Computed values

Formula; Symmetry; System; Method; Remark; Result; expt.
HfSnSi₂O₈; No. 119; -3.6% (001) biaxial strain; MACE-MPA-0 (machine-learned potential); -; volume 10.5 Å3/atom; -
AgLi3Se2; R-3m; -; PET-MAD-S 1.6 (machine-learned potential); -; "C11 66.30 GPa; C12 37.78 GPa; C13 14.19 GPa; C33 78.34 GPa; C44 -24.56 GPa"; -
La₂CoZrO₆; No. 123; same cell size and shape as La₂CoTiO₆; DFT-PBEsol; -; "average nearest-neighbour interatomic distance 2.018 Å; average distance from the Zr site to its 6 nearest neighbors 1.954 Å"; -
rock salt MgO; -; [110] axis strained by +1.5%, remaining dimensions unchanged; GLLB-SC; -; calculated bandgap energy 7.74 eV; unstrained MgO (Fm-3m): band gap 7.8 eV (direct)
HfSe₂; No. 14; ε_biax = +2% in the (100) plane, all other strains zero; DFT-PBE; -; calculated Eg^dir 0.934 eV; unstrained HfSe2 (1T, P-3m1): smallest direct gap 2.02 eV (reflectivity)
MoP; No. 187; -1.2% (0001) biaxial strain; DFT-PBEsol; -; "N(E) within ~0.2 eV of EF 0.362 states/eV per atom; average band velocity magnitude at EF 6.597 10⁵ m/s; elastic strain energy 5.310 meV/atom; average in-plane stress (tensile positive) -4.883 GPa"; -
KScHf₂O₆; No. 38; -; optB86b-vdW; -; calculated Eg^dir 3.676 eV; -
AsNbO4; Pmn21; +2.4% uniaxial strain along [001], other dimensions held; HSE06@PBE; -; calculated Eg^dir 4.154 eV; -
tetragonal ZrO₂; -; uniaxially strained by -2.25% along [110]; DFT-PBEsol; -; "elastic strain energy 7.838 meV/atom; applied uniaxial stress (σ > 0 for tension) -9.746 GPa"; -
HfZrTi₂O₈; No. 25; under +4.5% shear between [001] and [010]; MACE-MPA-0 (machine-learned potential); -; "elastic strain energy 2.100 meV/atom; shear stress 1.302 GPa"; -
Sc2GaAlO6; R3; -; MACE-MPA-0 (machine-learned potential); -; volume 10.5 Å3/atom; -
Mg₄VN₄; No. 215; -; MACE-MPA-0 (machine-learned potential); -; K0 128 GPa; -
CsCu₃S₂; No. 164; -; WC; -; mh* (harmonic average over directions) 0.656 m₀; -
Y₃Mn₆NiC₂; No. 194; -; DFT-PBE; -; ΔHf -0.09 eV per atom; -
BiSbTe3; -; sheet; DFT-PBE; doubtful; calculated Eg^dir 1.201 eV; -
HfSnO₄; No. 65; uniaxially strained by -1.2% along [100]; HSE06@PBE; -; calculated Eg^dir 4.264 eV; -
Pd₇Ga₃; No. 12; -; DFT-PBE; -; calculated bandgap energy 0.00 eV; -
Sr₂CoMoO₆; No. 225; at 2 gigapascals; optB88-vdW; -; "N(E) within ~0.2 eV of EF 0.184 states/eV per atom; spin polarization near the Fermi level 98.04 %; maximum local spin moment 0.977 μB"; -
PdCrO₂; No. 12; -; revPBE; -; "N(E) within ~0.4 eV of EF 0.262 states/eV per atom; maximum local spin moment 2.561 μB"; PdCrO2 (delafossite, R-3m): ordered moment 2.2 μB (single crystal, for Cr, 2 K, single-crystal neutron diffraction)
Tl₃NbS₂Se₂; No. 42; -; DFT-PBEsol; -; longest Tl bond length in the first coordination shell 3.930 Å; -
GeSi₃; No. 160; ε_biax = +4.5% in the (0001) plane, all other strains zero; GW (G0W0@PBE); -; calculated bandgap energy 0.68 eV; -
Mn; No. 229; -; DFT-PBE; not the ground state; K0 252 GPa; Mn (cubic, I-43m): bulk modulus 125 GPa (293 K, adiabatic)
Li₄TaBiNb₂O₁₂; No. 146; uniaxially strained by -1.5% along [0001]; r2SCAN+D3(BJ); doubtful; mh* (harmonic average over directions) 3.005 m₀; -
Si-III; -; -; DFT (LDA); "doubtful; without LO-TO splitting"; maximum zone-center phonon frequency (no LO-TO splitting) 476 cm-1; Si (diamond cubic, Fd-3m): highest zone-centre phonon 520 cm⁻¹ (single crystal, micro-Raman)
NiAgCu₂; No. 160; -; EAM (force field); -; volume 13.3 Å3/atom; -
tausonite (SrTiO₃); -; uniaxially strained by +0.8% along [111]; rSCAN; -; calculated Eg^dir 2.612 eV; unstrained SrTiO3 (cubic perovskite, Pm-3m): smallest direct gap 3.77 eV (single crystal, 300 K, spectroscopic ellipsometry)
Cd₃SSe₂; No. 8; uniaxially strained by -1.5% along [001]; DFT-r2SCAN; -; electron band mass 0.12 m₀; -
MnFe2CoGe2; P3m1; -; vdW-DF-cx; -; "N(E) within ~0.2 eV of EF 0.621 states/eV per atom; spin polarization near the Fermi level 72.97 %; maximum local spin moment 2.772 μB"; -
HgGeSe₂; No. 31; +1.2% (001) biaxial strain; DFT-PBE; doubtful: it relaxed to a cell whose proportions differ from the given one's by over 8%; "elastic strain energy 0.579 meV/atom; average in-plane stress (tensile positive) 0.419 GPa"; -
GaAl₄N₅; No. 160; -; DFT-PBEsol; -; "density 3.857 g/cm^3; average nearest-neighbour interatomic distance 1.898 Å; lattice parameter a 3.113 Å; c 38.12 Å; average distance from the N site to its 4 nearest neighbors 1.906 Å"; -
TaNbSe₅; No. 8; -; DFT (LDA); doubtful; electron band mass 0.84 m₀; -
HfSi5N8; I-4; -; GFN1-xTB (tight binding); without LO-TO splitting; maximum zone-center phonon frequency (no LO-TO splitting) 855 cm-1; -